formula & symmetry & system & functional & remark & result & measured \\
\hline
tetragonal perovskite potassium metaniobate & - & -1% biaxial strain in the (110) plane & PET-OMAD-S+D3(BJ) (machine-learned potential) & - & atomic volume 12.4 A^3/atom & unstrained KNbO3 (P4mm): volume 12.98 Å³/atom (diffraction) \\
TlVF8 & Amm2 & - & G0W0+BSE & - & ground-state direct-exciton binding energy 2.434 eV; lowest dipole-allowed exciton energy 3.600 eV & - \\
LuYH$_{2}$O$_{2}$S$_{2}$ & Pm & +2.4% biaxial strain in the (001) plane, other dimensions held & HSE06+BSE & doubtful & ground-state direct-exciton binding energy 0.553 eV & - \\
β-CuCNS & R3m & -2% biaxial strain in the (10-10) plane & LMBJ & - & calculated band-gap energy 2.88 eV & unstrained CuCNS (beta, hexagonal (rhombohedral), R3m): band gap 3.6 eV (powder, UV-visible absorption) \\
Ga$_{4}$Ni$_{2}$ScLu & Amm2 & - & GGA-PBEsol & - & ΔH$_{f}$ -0.69 eV per atom & - \\
AuLaCaSSe$_{2}$ & Cmcm & - & GGA-PBEsol & - & conduction-band effective mass 0.21 m0 & - \\
C$_{2}$Cl$_{4}$N$_{3}$P & Cmcm & at 1 GPa & rVV10 & - & atomic volume 18.0 A^3/atom & - \\
CaNbNO2 & I4/mcm & - & r²SCAN & - & ΔH$_{f}$ -2.54 eV per atom & - \\
HfAg & P4/nmm & - & HSE & doubtful: it includes the strain energy of another functional's geometry & ΔH$_{f}$ -0.10 eV per atom & - \\
Co$_{2}$Pt$_{5}$Zr & I4/mmm & no spin & OFR2 & doubtful: it includes the strain energy of another functional's geometry & energy relative to the ferromagnetically initialized state 439.1 meV per Co atom & - \\
PtCo$_{8}$Nb$_{3}$ & P3m1 & at 9 GPa & GGA-PBEsol & - & DOS within ~0.4 eV of E$_{F}$ 1.265 states/eV per atom; near-E$_{F}$ spin polarization -5.37 %; largest on-site spin moment 0.539 μB & - \\
Zn$_{3}$Cd$_{2}$Mg$_{3}$O$_{8}$ & Cm & at 12 GPa & GGA-PBEsol & - & calculated band-gap energy 0.60 eV & - \\
C$_{20}$H$_{20}$S$_{2}$ & P$\bar{1}$ & - & evGW0@r2SCAN & - & calculated minimum direct energy gap 4.806 eV & - \\
AgC$_{4}$N$_{3}$ (silver(I) tricyanomethanide) & Ima2 & at 4 GPa & HSE06+D3(BJ) & - & calculated band-gap energy 4.48 eV & - \\
CS$_{2}$ (carbon bisulfide) & P4$_{2}$/mnm & at 2 GPa & LDA & without LO-TO splitting & highest-frequency Γ mode without LO–TO splitting 1525 cm⁻¹ & CS2 (Cmce) at ambient pressure: highest zone-centre phonon 1530 cm⁻¹ (ATR infrared) \\
AgF$_{2}$H & R$\bar{3}$m & - & PET-OMat-S (machine-learned potential) & - & atomic volume 14.9 A^3/atom & - \\